Computed values

Hg3Se2Te (P63mc) | PET-OMAD-S+D3(BJ) (machine-learned potential) | average volume per atom: 29.7 Å3/atom
GeSi3 (P-4m2) | PET-OMAD-S (machine-learned potential) | average volume per atom: 20.6 Å3/atom
GeZr2O6 (C222) | GGA-PBEsol | average volume per atom: 22.2 Å3/atom
In3BP2As2 (Pmm2) | r²SCAN | average volume per atom: 22.9 Å3/atom
In3P2As (P3m1) | GGA-PBE | average volume per atom: 27.7 Å3/atom
SrCdSn2 (Amm2) | GGA-PBEsol | average volume per atom: 29.5 Å3/atom
MgBi2 (Cmcm) | GGA-PBEsol | average volume per atom: 27.4 Å3/atom
Ag3Zn3Sn2 (Pmm2) | r²SCAN | average volume per atom: 18.7 Å3/atom
Ta3TiC4 (Cmmm) | PET-MAD-S 1.6 (machine-learned potential) | average volume per atom: 10.9 Å3/atom
antifluorite K2Te, -1% biaxial strain in the (110) plane | MACE-MPA-0 (machine-learned potential) | average volume per atom: 45.8 Å3/atom; vs experimental value: unstrained K2Te (Fm-3m): volume = 45.15 Å³/atom (diffraction)
Pt2AuAg (P2/m), -1.5% biaxial strain in the (001) plane | PET-OMat-S (machine-learned potential) | average volume per atom: 16.2 Å3/atom
CdHg4SeTe4 (R-3m) | LDA | average volume per atom: 25.8 Å3/atom
NbMoPt4Si6 (Pm) | GGA-PBEsol | average volume per atom: 14.8 Å3/atom
MoTiCN (P4/mmm) | PET-OMat-S (machine-learned potential) | average volume per atom: 10.1 Å3/atom
Sc2GaAlS6 (R3) | PET-OMAD-S+D3(BJ) (machine-learned potential) | average volume per atom: 18.6 Å3/atom
Sb2Se3 (Pnnm) | SevenNet-0+D3(BJ) (machine-learned potential) | average volume per atom: 25.8 Å3/atom; vs experimental value: Sb2Se3 (Pnma): volume = 26.92 Å³/atom (diffraction)